crystal, symmetry, system, method, volume [Å³/atom], expt.
Sr3Ni2GeSi3O15, Cc, -, r²SCAN, 11.4, -
Mn4Cs2Se5, I4/m, -, r2SCAN+rVV10, 29.4, -
alpha′-gallium(III) sulfide, Cc, -, HSE, 22.1, "volume = 21.34 Å³/atom (294 K, diffraction)"
Ti5PdMg6Br36, P321, -, HSEsol, 29.1, -
AuLa2Cs3S4, P2_1/m, -, r2SCANh, 34.8, -
Ta2Sc3S10, P-1, non-spin-polarized, r2SCAN+D4, 21.5, -
Be2GeSiN4, Pc, -, r²SCAN, 8.8, -
SrGa2S4 (strontium thiogallate), Fddd, -, HSEsol, 22.9, -
Zn2Pt2Ba, I4/mmm, -, r²SCAN, 20.9, -
NbBiNa2O6, R-3, -, r²SCAN, 13.5, -
TiO2, C2/m, -, r²SCAN, 12.8, TiO2 (P42/mnm): volume = 10.41 Å³/atom (diffraction)
B17N15, R3m, -, HSE, 11.2, -
NaCl-type strontium oxide, -, -, HSEsol, 16.6, volume = 14.99 Å³/atom (diffraction)
CdAg2SiSe3S, Cm, -, HSEsol, 24.0, -
LiAgMg2PdP2O12S, C2/c, -, r2SCAN+rVV10, 10.9, -
In4ZrSe2S6, R3m, -, r2SCAN+rVV10, 24.2, -
AlTeAt, Pnma, -, r²SCAN, 38.8, -
SnAl7Cu24, Fm-3m, -, GGA-PBEsol, 12.2, -
HfLaN2, R-3m, -, r²SCAN, 14.5, -
Mg3V2O8 (magnesium orthovanadate), I-4, -, r2SCAN+U, 11.4, -
GeSi2Te4S2, I-42d, -, r²SCAN, 30.4, -
Zr3Lu2C2O4, P-3m1, -, r²SCAN, 12.9, -
SnGaInTa4C2, P3m1, -, r²SCAN, 16.0, -
Bi2Be2SiO7, P-421m, -, r2SCAN+rVV10, 11.4, -
KBa4O4, I4/m, no spin, r²SCAN, 24.7, -
Pb2Bi2O4Te, I4/mmm, -, r2SCAN+rVV10, 19.9, -
TaInF6, R-3m, -, r²SCAN, 16.9, -
HfMnO3, R3c, -, r2SCAN+U, 12.1, -
BeZn3Te4, I-42m, -, r2SCAN+rVV10, 26.6, -
Cd(OH)F, R3m, -, r2SCAN+rVV10, 12.7, -
Bi6As10O23, P1, -, r²SCAN, 16.2, -
Na3C2As, R-3m, -, GGA-PBEsol, 19.7, -